Si2 Zr3 [P4/mbm] was studied in DFT (r2SCAN), where its volume equals 18.7 Å³/atom.
Ag4 Cu1 La5 [P4/mmm] was studied in MACE-MPA-0 (machine-learned potential), where its volume equals 27.4 Å³/atom.
Within PET-OMat-S (machine-learned potential), K1 Na2 Rb1 Se2 [P4mm] is found to have a volume of 31.0 Å³/atom.
AgInBi [Immm] was studied in PET-OMat-S (machine-learned potential), where its volume equals 26.0 Å³/atom.
Ag4CuAuV2Te8 [I-4m2] was studied in DFT-PBEsol, where its volume equals 29.3 Å³/atom.
Within BLYP, F1 K2 N2 [C2/m] is found to have a volume of 19.9 Å³/atom.
Within SevenNet-0 (machine-learned potential), marcasite FeS2 is found to have a volume of 13.6 Å³/atom. When it is measured, the volume is 13.61 Å³/atom (diffraction).
CaTi2In2Ga2 [Imm2] was studied in DFT-PBEsol, where its volume equals 19.4 Å³/atom.
Rh5 Sn1 [Cmmm] was studied in DFT (r2SCAN), where its volume equals 14.6 Å³/atom.
Within DFT-PBEsol, CoSnO3 [R-3] is found to have a volume of 11.2 Å³/atom.
Bi3 Cl4 Sb1 Se4 [Cm] was studied in rVV10, where its volume equals 30.1 Å³/atom.
Within MACE-MPA-0 (machine-learned potential), O4 Pb2 V1 [I4/mmm] is found to have a volume of 14.3 Å³/atom.